ZrSiO4 in F-43m, #216
functional: HSE06+BSE
binding energy of the lowest zero-momentum exciton: 1.611 eV
lowest bright exciton energy: 4.959 eV
refractive index n at 589 nm with electron-hole interaction: 1.619
experiment: ZrSiO4 (zircon): refractive index = 1.923 (at 589 nm, 293 K, birefringent crystal)

SrCd2O3 in Immm
functional: r²SCAN
theoretical minimum vertical band gap: 1.142 eV

ordered Sn0.6Ge0.1Si0.3 in R3m, #160
functional: PET-OMAD-S (machine-learned potential)
wavenumber of the lowest-lying optical phonon at the Brillouin zone centre (negative if imaginary): 16.24 1/cm

TaSiTe in P4/nmm, #129
functional: r²SCAN+D3(BJ)
density of states within about 0.4 eV of the Fermi energy: 0.409 states/eV per atom

GdCuMnGe2 in I-4m2, #119
functional: PBEsol
density of states within about 0.2 eV of the Fermi energy: 0.527 states/eV per atom
DOS spin polarization near E_F: -28.32 %
maximum site-projected spin moment: 7.059 Bohr magnetons

BaRuN in P4_2/mmc, #131
functional: MACE-MPA-0 (machine-learned potential)
arithmetic mean of the Voigt and Reuss shear moduli: 24.65 GPa
Hill-averaged Young's modulus: 65.17 GPa
C11: 161.4 GPa
C12: 33.19 GPa
C13: 33.95 GPa
C33: 68.17 GPa

Rb2CdF2Cl2 in I4/mmm, #139, at 4.5 GPa
functional: PBEsol
ε(0): 5.9

ordered Mg0.5Cd0.5GeAs2 in I-4, #82, -1% strain applied along the [100] axis
functional: PBE0
volume: 24.9 Å³/atom

HfV2N in P4/nmm, #129
functional: PBEsol
remark: without LO-TO splitting
maximum zone-center phonon frequency (no LO-TO splitting): 548 1/cm

SrZn2CdGa in I4mm, #107
functional: HSE06
remark: doubtful: it includes the strain energy of another functional's geometry
ΔE_f: -0.26 eV per atom

MnPtBr6 in R-3, #148
functional: PET-OMat-S (machine-learned potential)
remark: not the ground state
volume: 27.4 Å³/atom

Ba2MnO2Cl2 in I4/mmm, #139
functional: rVV10
remark: not the ground state
wavenumber of the lowest-lying optical phonon at the Brillouin zone centre (negative if imaginary): 70.30 1/cm

Sc3Sb2Se in Immm, #71, -2.4% strain applied along the [100] axis
functional: PET-OMAD-S (machine-learned potential)
volume: 22.6 Å³/atom

ordered In0.6Ga0.4P0.6Sb0.4 in R3m, #160, +3% strain applied along the [1-100] axis
functional: PET-OMat-S+D3(BJ) (machine-learned potential)
volume: 27.0 Å³/atom

TaIr2Ga in I4/mmm
functional: r²SCAN
remark: without LO-TO splitting
maximum zone-center phonon frequency (no LO-TO splitting): 206 1/cm

Ti2CAs in P63/mmc
functional: LAK
volume: 13.6 Å³/atom

In4N2PSb in P3m1, #156, under biaxial strain of -2% in the (0001) plane
functional: r²SCAN+D3(BJ)-ATM
average in-plane normal stress (+ tensile, − compressive): -2.448 GPa

FrBe2BO3F2 in R32, #155
functional: mBEEF
volume: 14.3 Å³/atom

γ-nitrogen (N), at 3 GPa
functional: HSE06+D3
theoretical minimum vertical band gap: 8.807 eV
experiment: N2 (Pa-3): optical gap = 8.5 eV (film, 6 K, VUV absorption)

La2ZrN3 in P-3m1, #164
functional: mBEEF
ΔE_f: -1.60 eV per atom

ordered CsSbS0.5Te1.5 in P1, #1
functional: AK13
theoretical energy band gap: 1.91 eV

SiC in Imm2, #44, at 4 GPa
functional: r²SCAN
wavenumber of the lowest-lying optical phonon at the Brillouin zone centre (negative if imaginary): 323.6 1/cm

Cd7S4TeSe2 in Cm, #8
functional: SevenNet-l3i5 (machine-learned potential)
volume: 28.5 Å³/atom

Si4C3Ge in P-43m, #215, under biaxial strain of +1.5% in the (001) plane
functional: MACE-MPA-0 (machine-learned potential)
volume: 13.0 Å³/atom